DFT results

With DFT-r2SCAN, we obtain for Ga₂Sr [P6/mmm] (spin-orbit: if heavy) a resistivity at 300 K of a square wire 8 nm wide in r2SCAN, with any correction for spin-orbit coupling of 39.1 μΩ cm.
Calculations on In₂HgTe₃Se [P1] with G0W0 with spin-orbit coupling yield a computed band gap of 1.22 eV.
With DFT-r2SCAN, we obtain for a (112̄0)-oriented LaBaSbSe surface [R3m] a surface energy of 0.74 J/m².
With DFT-r2SCAN, we obtain for NiPb₄S₄ [P4̄3m] a density of 7.59 g/cm³, an energy above competing phases of 114 meV/atom and a cohesive energy of 3.56 eV/atom.
With DFT-r2SCAN, we obtain for Be₂Hf₃C₄ [Pnnm] a formation energy of -0.56 eV per atom.
With r2SCAN+rVV10, we obtain for Sn4PS2Cl [C2] a bulk modulus of 26 GPa.
With Eliashberg theory (on r2SCAN's linear response, with PBEsol's spin-orbit correction), we obtain for WV₂C₃ [P6₃/mmc] (spin-orbit: if heavy) a superconducting temperature by isotropic Eliashberg theory of 0.0 K, a superconducting temperature by anisotropic Eliashberg theory in r2SCAN, with any correction for spin-orbit coupling of 0.0 K, an electron-phonon coupling λ of 0.24, a logarithmic mean energy of the phonons that couple in r2SCAN, with any correction for spin-orbit coupling of 43.1 meV, a Sommerfeld coefficient γ in r2SCAN, with any correction for spin-orbit coupling of 4.13 mJ/(mol K²) and a product of λ and the phonons' mean square energy in r2SCAN, with any correction for spin-orbit coupling of 679 meV².
With DFT-r2SCAN, we obtain for a (211)-oriented HfSF surface [P2₁3] a surface energy of 0.15 J/m².
Calculations on LaGaB₂O₆ [R3̄] with DFT-HSE06 yield a computed least direct gap of 7.06 eV and a computed band gap with spin-orbit coupling of 6.74 eV.
With DFT-r2SCAN, we obtain for HfScAgO₄ [Pnma] a density of 7.57 g/cm³, an energy above competing phases of 101 meV/atom and a cohesive energy of 6.47 eV/atom.
With DFT-HSE06, we obtain for Mo₄Y₂O₁₅ [P2₁/c] a computed band gap of 4.80 eV. As measured, it has an optical gap of 3.5 eV (roughly, from a Tauc plot for an indirect gap, at an unstated temperature, by diffuse reflectance, on a powder).
With DFT-r2SCAN, we obtain for ReTi₅Zr₃ [P1] a magnetic moment of 0.00 μB per atom.
With Boltzmann equation in PET-MAD, on a structure that the potential relaxed and DFT didn't, we obtain for Mg₂GeO₄ [Fd3̄m] (temperature: 300) a mean lattice thermal conductivity at 300 K by the Boltzmann equation in a learned potential of 32.22 W/(m K), a lattice thermal conductivity in its best direction at 300 K by the Boltzmann equation in a learned potential of 32.22 W/(m K), a lattice thermal conductivity in its worst direction at 300 K by the Boltzmann equation in a learned potential of 32.22 W/(m K), a ratio of the best direction's lattice thermal conductivity to the worst's at 300 K by the Boltzmann equation in a learned potential of 1.00, a mean lattice thermal conductivity with one isotope of each element at 300 K by the Boltzmann equation in a learned potential of 33.60 W/(m K) and a mean width of the phonons, as a share of their frequency, at 300 K by the Boltzmann equation in a learned potential of 0.76 %.
Calculations on Al₄Sc₂C₃O₃ [P6̄m2] with r2SCAN+rVV10 yield a magnetic moment of 0.00 μB per atom.
With r2SCAN+U, we obtain for MnTi2O5 [P-1] a largest atomic moment of 4.05 μB, a magnetisation of 0.00 T and a lead of parallel spins over the best other order of -5 meV per magnetic atom.
With DFT-r2SCAN, we obtain for ordered HfGe₀.₅Si₀.₅Te [Pccm] a computed band gap of 0.00 eV.
Calculations on Bi₃LaSr₃ [Cc] with r2SCAN+rVV10 yield a density of 6.73 g/cm³, an energy above competing phases of -32 meV/atom and a cohesive energy of 3.72 eV/atom.
With DFT-r2SCAN, we obtain for the (11-20) surface of HfTe [P-6m2] a surface energy of 1.08 J/m².
Calculations on Ga₂Sr₂O₅ [Pbca] with r2SCAN, of the electrons alone, at long wavelengths yield a birefringence of 0.011 and a refractive index of 1.831.
Calculations on galena (PbS) [Fm-3m] with r2SCAN+rVV10, averaged at 300 K yield a mean hole mass of 0.16 mₑ. Experiment gives it a hole mass of 0.1 m_e.
Calculations on a (011̄1)-oriented Cd₂Sc₂O surface [P3̄m1] with r2SCAN+rVV10 yield a work function of 3.50 eV.
Calculations on Mo₂V₂O₁₁ [R3̄m] with r2SCAN+rVV10 yield a bulk modulus of 67 GPa.
With DFT-r2SCAN, we obtain for Sc₂Cu₃YS₆ [P31m] a bulk modulus of 86 GPa.
Calculations on a (011̄2)-oriented Sn₆Tl₆ZnRb₆ surface [R3̄] with DFT-r2SCAN (remark: perhaps lowered by a distortion) yield a surface energy of 0.24 J/m².